First-principles data

crystal	space group	case	theory	result	experiment
HgCd₃Sb₄AsP₃	P2₁, No. 4	temperature: 300	Boltzmann equation in PET-MAD, on a structure that the potential relaxed and DFT didn't	average phonon thermal conductivity at 300 K from Boltzmann transport with an ML potential 1.00 W/m-K; phonon thermal conductivity in the direction of highest conductivity at 300 K from Boltzmann transport calculations with an ML potential 1.05 W/m-K; lattice contribution to the thermal conductivity at 300 K, minimized over direction (Boltzmann equation, ML interatomic potential) 0.95 W/m-K; κ_L,max/κ_L,min at 300 K (MLIP, BTE) 1.11; isotopically pure mean κ_L at 300 K (MLIP, BTE) 1.00 W/m-K; average fractional linewidth Γ/ω at T = 300 K from the phonon BTE with an ML potential 2.14 %	-
Sr3Hg3Sb4	P2/m	-	DFT (r2SCAN)	net magnetic moment μ 0.0 μB/atom	-
ScAl₄N₅	R3m, No. 160	-	hybrid DFT (HSE06)	calculated smallest valence-to-conduction band separation at the same k-point 4.43 eV; crystallographic density D_x 3.32 g/cm³; E_compound − E_competing phases 160 meV/atom	Al0.8Sc0.2N (alloy, P63mc): band gap = 5.0 eV (film, absorption edge from spectroscopic ellipsometry)
LiZnGaGeP₂S₂	P4̄2₁m, No. 113	-	hybrid DFT (HSE06)	calculated smallest valence-to-conduction band separation at the same k-point 2.68 eV; crystallographic density D_x 3.51 g/cm³; E_compound − E_competing phases 29 meV/atom	-
La₂CuSi₃	P6̄m2, No. 187	-	DFT (r2SCAN)	net magnetic moment μ 0.0 μB/atom	-
Sc₃AsSe	P2₁/m, No. 11	-	DFT (r2SCAN)	crystallographic density D_x 4.40 g/cm³; E_compound − E_competing phases 77 meV/atom; E_coh 4.83 eV atom⁻¹; total density of states (TDOS) at E_F 0.53 per eV per atom	-
Na₃LiMg₄Al₂(PO₄)₆	C2, No. 5	-	r²SCAN, of the electrons alone, at long wavelengths	n 1.642; birefringence 0.008	-
Ti₂Os₂Ir₂ZnSi	R3̄m, No. 166	-	DFT (r2SCAN)	ΔH_f -0.7 eV atom⁻¹	-